Simulation summary

When HgCd2S2Se (P3m1, No. 156) (-1.6% biaxial strain in the (0001) plane) is calculated with DFT-HSE06, the calculated direct gap E_g,dir is 1.164 eV. Experimentally, CuScO2 (3-layer polytype, R-3m) has an optical gap of 3.88 eV (powder, UV-vis absorption spectra). We ran HSE03 on 2H-copper scandium oxide and found that its calculated direct gap E_g,dir is 3.597 eV. We ran LAK on SrCaAsI (Pmm2, No. 25) (-0.5% biaxial strain in the (001) plane) and found that its calculated direct gap E_g,dir is 1.474 eV. We ran DFT-PBE on Ti3GeO8 (Pm, No. 6) and found that its calculated direct gap E_g,dir is 3.183 eV. When Cd2MgMoO6 (I4/m) (on the lattice of Sr2MgMoO6) is calculated with HSE06@PBE, the calculated direct gap E_g,dir is 2.721 eV. We ran DFT (LDA) on a nanosheet of SrSnF2I2 (on the lattice of CaSnF2I2) and found that its calculated direct gap E_g,dir is 2.491 eV. We ran AM05 on HfSnO4 (hafnium tin oxide) (Cmmm, No. 65) (+1.6% biaxial strain in the (100) plane, other dimensions held) and found that its calculated direct gap E_g,dir is 1.700 eV. We ran HSE06@PBE on Ge3Si3N8 (Pm) (-1.2% biaxial strain in the (100) plane) and found that its calculated direct gap E_g,dir is 4.601 eV.